First-principles data

Task: estimate the HSE06@PBE result for chalcopyrite MgSnP₂.
Answer: calculated band gap 1.89 eV

Task: estimate the GLLB-SC result for HfGeSiN4 in P21/m.
Answer: calculated band gap 3.90 eV

Task: estimate the HSE06@PBE result for SnPbGe₂Bi₄Te₁₀ in P1.
Answer: calculated band gap 0.37 eV

Q: What does DFT (PBEsol) give for MgZnSSe in P3m1?
A: The calculated band gap is 1.63 eV.

Task: estimate the HSE03 result for a two-dimensional structure of Hf₂ZrS₆.
Answer: calculated band gap 1.74 eV

Experiment gives bulk SiO2 (P42/mnm) an optical gap of 8.75 eV (single crystal, 290 K, optical absorption threshold).
Q: What does HSEsol give for the (100) surface plane of stishovite (silica) (10.5 Å film)?
A: The calculated band gap is 6.48 eV.

Q: What does DFT (r2SCAN) give for the (101̄0) surface plane of YNiAl in P6̄2m (12.1 Å film)?
A: The calculated band gap is 0.00 eV.

Task: estimate the DFT (PBE) result for Mn2Al5 in P4/mbm.
Answer: calculated band gap 0.00 eV

Q: What does r²SCAN+D4 give for MgCdS₂ in R3m?
A: The calculated band gap is 2.42 eV.

Task: estimate the PBE0@PBE result for HfGeZr₂O₈ in P4̄2m.
Answer: calculated band gap 6.56 eV

Task: estimate the SCAN result for GaSc₂InN₄ in P1.
Answer: calculated band gap 2.08 eV

Experimentally, WMoS4 (alloy, P63/mmc) has an optical gap of 1.87 eV (1 layer, reflectance contrast at room temperature).
Q: What does PBE0@PBE give for a two-dimensional structure of WMoS₄ in Pmma (2 layers)?
A: The calculated band gap is 2.46 eV.

Q: What does HSE06@PBE give for the (100) surface plane of Al₅P₂As₃ in Imm2 (4.0 Å film)?
A: The calculated band gap is 2.77 eV.

Q: What does DFT (r2SCAN) give for Cd₂SSe in P6₃mc?
A: The calculated band gap is 1.17 eV.

Task: estimate the WC result for the (112̄0) surface plane of HgMg₃S₂Te₂ in P3m1 (6.5 Å film).
Answer: calculated band gap 2.06 eV

Task: estimate the DFT (PBE) result for the (101̄0) surface plane of NaBaP in P6̄2m (6.8 Å film).
Answer: calculated band gap 0.54 eV